Computed values

Within DFT (r2SCAN), Pd3Bi2S2 [I213] is found to have a plasma frequency of 3.4 eV, an rms electron speed at E_F of 0.65 ×10⁶ m/s, a N(E_F) for both spins of 0.22 per eV per atom, an EPC constant λ of 0.38, an electron–phonon transport coupling constant λ_tr of 0.38 and an energy below which phonons contribute 50% of the transport coupling constant λ_tr of 6.8 meV.
Within PBEsol+SOC, Sc2Ni2Sn [P4/mbm] is found to have a Drude plasma frequency in the a direction of 3.2 eV and an ω_p (E ∥ c) of 5.8 eV.
LaNi₂GeAs [P4/nmm, No. 129] was studied in DFT (r2SCAN), where its plasma frequency equals 4.4 eV, its rms electron speed at E_F equals 0.51 ×10⁶ m/s, its N(E_F) for both spins equals 0.48 per eV per atom, its EPC constant λ equals 0.44, its electron–phonon transport coupling constant λ_tr equals 0.46 and its energy below which phonons contribute 50% of the transport coupling constant λ_tr equals 13 meV.
ThCu₂Si₂ [I4/mmm, No. 139] was studied in DFT (r2SCAN), where its plasma frequency equals 3.7 eV, its rms electron speed at E_F equals 0.57 ×10⁶ m/s, its N(E_F) for both spins equals 0.27 per eV per atom, its EPC constant λ equals 0.30, its electron–phonon transport coupling constant λ_tr equals 0.31 and its energy below which phonons contribute 50% of the transport coupling constant λ_tr equals 13 meV.
Within DFT (r2SCAN), Nb4CoSi [P4/mcc] is found to have a Drude plasma frequency in the a direction of 2.5 eV and an ω_p (E ∥ c) of 3.1 eV.
Within DFT-PBEsol, Sr₅Rh₁₄B₁₀ [Fmmm, No. 69] is found to have a plasma frequency of 2.4 eV, an rms electron speed at E_F of 0.40 ×10⁶ m/s, a N(E_F) for both spins of 0.19 per eV per atom, an EPC constant λ of 0.16, an electron–phonon transport coupling constant λ_tr of 0.14 and an energy below which phonons contribute 50% of the transport coupling constant λ_tr of 22 meV.
ZrPtCu₄ [F4̄3m, No. 216] was studied in DFT (r2SCAN), where its plasma frequency equals 2.6 eV, its rms electron speed at E_F equals 0.41 ×10⁶ m/s, its N(E_F) for both spins equals 0.21 per eV per atom, its EPC constant λ equals 0.13, its electron–phonon transport coupling constant λ_tr equals 0.13 and its energy below which phonons contribute 50% of the transport coupling constant λ_tr equals 14 meV.
rocksalt HfN [Fm3̄m, No. 225] was studied in DFT (r2SCAN), where its plasma frequency equals 9.3 eV, its rms electron speed at E_F equals 1.14 ×10⁶ m/s, its electron–phonon coupling-weighted log-average phonon energy ħω_log equals 22 meV, its coupling-weighted RMS phonon energy equals 35 meV, its electron-phonon coupling constant λ times mean square phonon energy equals 1200 meV² and its median phonon energy weighted by α²F(ω)/ω equals 17 meV. Experimentally, HfN (Fm-3m) has a plasma energy of 8.01 eV (film, 295 K, Drude-Lorentz fit to published optical spectra).
Pt₅InAs [P4/mmm, No. 123] was studied in PBEsol+SOC, where its plasma frequency equals 2.8 eV, its rms electron speed at E_F equals 0.63 ×10⁶ m/s, its electron–phonon coupling-weighted log-average phonon energy ħω_log equals 11 meV, its coupling-weighted RMS phonon energy equals 13 meV, its electron-phonon coupling constant λ times mean square phonon energy equals 19 meV² and its median phonon energy weighted by α²F(ω)/ω equals 11 meV.
Within DFT (r2SCAN), eta2-CuAl is found to have a plasma frequency of 6.8 eV, an rms electron speed at E_F of 1.12 ×10⁶ m/s, a N(E_F) for both spins of 0.19 per eV per atom, an EPC constant λ of 0.20, an electron–phonon transport coupling constant λ_tr of 0.20 and an energy below which phonons contribute 50% of the transport coupling constant λ_tr of 21 meV.
BaCuIn₂Sn [I4mm, No. 107] was studied in PBEsol+SOC, where its Drude plasma frequency in the a direction equals 5.0 eV and its ω_p (E ∥ c) equals 3.8 eV.
Within DFT (r2SCAN), NbRh₃Ga₂ [P4/mmm, No. 123] is found to have a Drude plasma frequency in the a direction of 5.4 eV and an ω_p (E ∥ c) of 5.1 eV.